Calculated properties

- LaAsO3 (P21/m): diffusion Monte Carlo on cohesion (with LDA's fixed nodes, against r2SCAN) correction by diffusion Monte Carlo to the cohesive energy 0.16 eV per atom
- BaCaFeN2 (C2/m): r²SCAN magnetic moment 0.00 μB per atom
- NiMnO(PO$_4$) (No. 15): r2SCAN+U spin polarisation of a current along its best direction 0.0 %, largest altermagnetic splitting 0.00 eV, mean altermagnetic splitting 0.000 eV, lead of the best altermagnetic order over the best other -15.0 meV per magnetic atom
- Tl$_2$GeTe$_2$ (No. 166): r2SCAN+rVV10 calculated band gap 0.00 eV
- Cs$_4$CoSe$_2$I$_2$ (No. 71): r2SCAN+rVV10 magnetic moment 0.00 μB per atom
- NaMn$_2$HO$_2$ (No. 9): r²SCAN spin polarisation of a current along its best direction 0.0 %, largest altermagnetic splitting 0.00 eV, mean altermagnetic splitting 0.000 eV, lead of the best altermagnetic order over the best other -13.9 meV per magnetic atom
- Gd(NH$_2$)$_3$ (No. 167): r2SCAN+rVV10 formation energy -0.66 eV per atom
- Pb$_3$Th$_2$Si$_3$O$_{13}$ (No. 173): r²SCAN volume 14.3 Å³ per atom
- Sc$_7$Cl$_{12}$ (No. 146): a test of r2SCAN's magnetic order (no splitting calculated) mean altermagnetic splitting in HSE06 0.000 eV
- MoRhP (No. 189): r²SCAN calculated band gap 0.00 eV
- Cs$_3$CrO$_4$F (No. 140): r²SCAN volume 21.9 Å³ per atom
- K$_6$AgO$_2$Cl (No. 123): HSE volume 29.0 Å³ per atom
- Cr$_3$P (No. 223): GGA-PBE bulk modulus 263 GPa
- Ca$_6$HfO$_8$ (No. 225): HSE formation energy -3.15 eV per atom
- Y$_{12}$Ni$_6$In (No. 204): r²SCAN magnetic moment 0.10 μB per atom
- CaTa$_2$O$_6$ (No. 13): r²SCAN volume 13.0 Å³ per atom; vs lab value: CaTa2O6 (Pnma): volume = 12.41 Å³/atom (diffraction)
- AgPbI$_3$ (No. 12): r²SCAN density 5.64 g/cm³, cohesive energy 2.45 eV/atom
- Ta$_2$H (No. 146): r²SCAN formation energy -0.13 eV per atom; vs lab value: Ta2H (phase not stated): formation enthalpy = -32.6 kJ/mol, or -0.113 eV/atom (single crystal, 298 K)
- Sc2CuHg (Fm-3m): r2SCAN, Reuss's bound at 300 K Reuss bulk modulus at 300 K by r2SCAN 88 GPa
- Mn$_2$FeO$_2$(AsO$_4$) (No. 2): r2SCAN+U volume 12.0 Å³ per atom
- LuY$_2$O$_4$F (No. 166): HSE formation energy -3.67 eV per atom
- Ti4MoAl3 (R-3m): GGA-PBE formation energy -0.34 eV per atom
- Al5Ag2Ce (#71): r²SCAN formation energy -0.24 eV per atom
- CaAg$_2$O$_4$ (No. 88): r²SCAN energy to give off O2 0.82 eV per molecule, mass that the first step gives off as O2 8.0 %